Computed values

LiYF2I2 (R3m) | r2SCAN+rVV10+SOC (remark: doubtful: it includes the strain energy of another functional's geometry) | formation energy per atom -2.69 eV per atom
Pd$_2$Pt$_4$Ge$_3$ (Amm2, No. 38) | GGA-PBE | mean density of states in a window of roughly ±0.2 eV centred on E$_F$ 0.264 states/eV per atom
WNb2C3 (P-3m1), at 10 GPa | rev-vdW-DF2 | mean density of states in a window of roughly ±0.2 eV centred on E$_F$ 0.400 states/eV per atom
ZnCdMg$_4$O$_6$ (P2/m, No. 10), pressure: 16 GPa | GGA-PBEsol | V/N 9.3 Å^3/atom
V$_2$ZrTaSi$_4$ (Pmm2, No. 25) | TPSS (remark: doubtful: it includes the strain energy of another functional's geometry) | formation energy per atom -0.35 eV per atom
Sc2InN3 (P-3m1) | MACE-MPA-0 (machine-learned potential) | V/N 12.0 Å^3/atom
Zn$_3$P$_2$O$_8$ (C2/c, No. 15), under uniaxial strain of -1.2% in the [001] direction | MACE-MPA-0 (machine-learned potential) | V/N 13.7 Å^3/atom [measured: unstrained Zn3P2O8 (C2/c): volume 12.80 Å³/atom (diffraction)]
CdZn3S3Se (Pm) | GGA-PBEsol | transverse elastic wave velocity in the polycrystal 2.387 km s⁻¹ | Debye temperature from elastic constants 287.4 K
stannite Cu2HgSnSe4 (I-42m), +4.5% uniaxial strain along [001] | SevenNet-l3i5 (machine-learned potential) | E$_{strain}$ 5.070 meV per atom | uniaxial stress (tension positive) 1.493 GPa
ZrTiSr$_2$O$_6$ (P4/mmm, No. 123), pressure: 6 GPa | GGA-PBEsol | volumetric change -3.155 %
CsH$_2$SbO$_4$ (P2$_1$, No. 4) | GGA-PBE | theoretical minimum direct band gap 2.838 eV
Cd2SSe (P-6m2), +2.4% biaxial strain in the (0001) plane | SevenNet-0 (machine-learned potential) | V/N 23.2 Å^3/atom